Computed values

According to SevenNet-l3i5 (machine-learned potential), Ti3Cu4Al2 (P-3m1) has a compression modulus of 130 GPa.
At the PET-MAD-S 1.6 (machine-learned potential) level, Ag₈AlGa₃ (Cm) shows a compression modulus of 77 GPa.
According to HISS, Mg₂HgZnS₄ (R3m) has a compression modulus of 66 GPa.
At the DFT-PBEsol level, Ni₅Au (Cmmm) shows a compression modulus of 216 GPa.
At the MACE-MPA-0 (machine-learned potential) level, MoCoGa (F-43m) shows a compression modulus of 187 GPa.
At the DFT-PBEsol level, Pt₂Cu₅Ge (Pbam) shows a compression modulus of 189 GPa.
According to PET-OMat-S (machine-learned potential), Hg₈N₄ICl₃ (P3̄m1) has a compression modulus of 46 GPa.
At the MACE-MPA-0 (machine-learned potential) level, Ta₂Co₃Ni₃Al₄ (I4/mmm) shows a compression modulus of 183 GPa.
At the DFT-PBEsol level, RhPt₈Pd₂ (C2/m) shows a compression modulus of 274 GPa.
According to DFT (r2SCAN), Hf₃TaSiC (Aem2) has a compression modulus of 180 GPa.
At the MACE-MPA-0 (machine-learned potential) level, RbLuO2 (P63/mmc) shows a compression modulus of 83 GPa.
According to DFT-PBEsol, RbCdInBr₆ (P312) has a compression modulus of 13 GPa.
According to PET-OMat-S (machine-learned potential), Mg₄Pd₃In (P4/mmm) (remark: doubtful: it relaxed to a cell whose proportions differ from the given one's by over 8%) has a compression modulus of 76 GPa.
According to DFT-PBEsol, Zn3Al3As2PS3 (Cm) has a compression modulus of 75 GPa.
According to hybrid DFT (HSE06), BaZnO2 (P3121) has a compression modulus of 92 GPa.
At the DFT (r2SCAN) level, rhombohedral barium titanate shows a compression modulus of 115 GPa. Measurements on it find a bulk modulus of 124 GPa (rhombohedral perovskite, 175 K, high-pressure neutron powder diffraction).